Task: estimate the DD-RSH-CAM result for MgAs2 in I4122 (at 3 GPa).
Answer: calculated energy gap 1.46 eV

Task: estimate the PBEsol result for Ti<sub>2</sub>V in P-3m1, No. 164.
Answer: bulk modulus K 135 GPa

Q: What does PBEsol give for MgZrCo<sub>4</sub> in F-43m, No. 216?
A: The formation enthalpy is -0.24 eV per atom.

Task: estimate the optB86b-vdW result for ZrRhPtAu in Pmmm.
Answer: V/N 16.4 Å^3/atom

Task: estimate the PBE0 result for In<sub>5</sub>Ga<sub>2</sub>As<sub>7</sub> in R3m, No. 160.
Answer: V/N 26.8 Å^3/atom

Q: What does r2SCAN give for InGa2N3 in Imm2?
A: The calculated density is 6.485 g/cm³, the average nearest-neighbour interatomic distance is 1.977 Å, the cell parameter a is 3.281 Å, the b is 9.892 Å, the lattice parameter c is 4.676 Å and the avg. NN distance at the N site (4 neighbors) is 2.022 Å.

Q: What does r2SCAN give for V2Cr3 in I4/mmm (-1% biaxial strain in the (110) plane)?
A: The lowest zone-centre optic mode frequency (negative when imaginary) is 126.8 cm-1.

Q: What does r2SCAN+D3(BJ)-ATM give for Cs<sub>2</sub>MgBr<sub>4</sub> in I4/mmm, No. 139?
A: The V/N is 36.3 Å^3/atom.

Task: estimate the PET-OMat-S (machine-learned potential) result for MgZrAuPd in F-43m, No. 216 (remark: without LO-TO splitting).
Answer: highest optical phonon frequency at Γ 237 cm-1

Task: estimate the PBEsol result for CaPtSiN in P4/nmm, No. 129.
Answer: resistivity ρ at 300 K 33.3 micro-ohm cm

Q: What does PBEsol+DMFT give for CuAsS in Pmn2<sub>1</sub>, No. 31 (on the lattice of NiAsS)?
A: The calculated energy gap is 0.00 eV.

Q: What does WC give for LaHg<sub>3</sub>Al in I4mm, No. 107?
A: The average DOS within approximately ±0.2 eV of the Fermi level is 0.431 states/eV per atom.

Task: estimate the LDA result for TaNb<sub>4</sub> in I4/mmm, No. 139 (on the lattice of TaMo4).
Answer: average DOS within approximately ±0.2 eV of the Fermi level 1.332 states/eV per atom

Q: What does GW (G0W0@PBE) give for CsCl-type cobalt monosilicide?
A: The average DOS within approximately ±0.2 eV of the Fermi level is 0.757 states/eV per atom and the DOS spin polarization near E<sub>F</sub> is -60.87 %.

Task: estimate the PET-OMat-S (machine-learned potential) result for V2MoCr in F-43m.
Answer: V/N 13.5 Å^3/atom

Q: What does LDA give for CuNi<sub>2</sub>Al<sub>3</sub> in P4/mmm, No. 123?
A: The calculated energy gap is 0.00 eV.

Task: estimate the LDA result for Mg3TeS2 in Cmc21.
Answer: calculated energy gap 2.58 eV

Q: What does HSE06 give for YScCu in I4mm?
A: The V/N is 22.9 Å^3/atom.

Q: What does PBEsol give for GeSi<sub>2</sub> in I4<sub>1</sub>/amd, No. 141 (remark: doubtful: two programs disagree under PBEsol)?
A: The c-axis lattice thermal conductivity at 300 K is 41.62 W/mK and the directionally averaged lattice thermal conductivity at 300 K without isotope scattering is 64.51 W/mK.

Task: estimate the r2SCAN result for Zr<sub>2</sub>CuP in Amm2, No. 38.
Answer: formation enthalpy -0.94 eV per atom

Q: What does r2SCAN give for SrRuIrSi<sub>2</sub> in I-4m2, No. 119?
A: The e-ph resistivity at 300 K (I ∥ ab) is 27.04 micro-ohm cm, the c-axis ρ<sub>e</sub>-ph at 300 K is 15.44 micro-ohm cm, the λ<sub>e</sub>-ph is 0.303 and the mean free path of electrons at 300 K is 8.182 nm.

Q: What does r2SCAN+rVV10 give for Ru<sub>2</sub>GaAl in P4/mmm, No. 123?
A: The V/N is 13.3 Å^3/atom.

Task: estimate the LDA result for AgHSe in Aem2.
Answer: lowest zone-centre optic mode frequency (negative when imaginary) 34.57 cm-1

Q: What does r2SCAN give for BaAuGe<sub>3</sub> in I4mm, No. 107?
A: The V/N is 22.7 Å^3/atom.

Q: What does r2SCAN give for Ba<sub>2</sub>PbSnO<sub>6</sub> in C2/m, No. 12?
A: The lowest zone-centre optic mode frequency (negative when imaginary) is 39.91 cm-1.

Task: estimate the r2SCAN result for MgHgS<sub>2</sub> in Pmc2<sub>1</sub>, No. 26.
Answer: lowest zone-centre optic mode frequency (negative when imaginary) 23.63 cm-1, directionally averaged lattice thermal conductivity κ<sub>L</sub> at 300 K 1.799 W/mK and directionally averaged lattice thermal conductivity at 300 K without isotope scattering 1.826 W/mK

Task: estimate the PBEsol result for wurtzite cadmium telluride in P6<sub>3</sub>mc, No. 186.
Answer: calculated energy gap 0.69 eV
Experiment gives CdTe (P63mc) a band gap of 1.47 eV (film, UV-Vis absorption).

Q: What does PBEsol give for ZrW3Ge2 in I4mm?
A: The formation enthalpy is -0.06 eV per atom.

Task: estimate the LDA result for SrNi<sub>2</sub>Sb<sub>2</sub> in P-3m1, No. 164.
Answer: average DOS within approximately ±0.2 eV of the Fermi level 0.603 states/eV per atom

Q: What does HSE12s+SOC give for Sr<sub>4</sub>SbTe<sub>2</sub>Cl in I4/mmm, No. 139?
A: The calculated energy gap is 1.57 eV.

Q: What does HSE06 give for Ti<sub>3</sub>Mg<sub>5</sub> in Pmmm, No. 47 (on the lattice of Ti3In5)?
A: The average DOS within approximately ±0.2 eV of the Fermi level is 0.468 states/eV per atom, the DOS spin polarization near E<sub>F</sub> is -21.96 % and the maximum local spin moment is 1.509 μ_B.

Q: What does AM05 give for SrZn in Cmcm, No. 63?
A: The V/N is 30.6 Å^3/atom.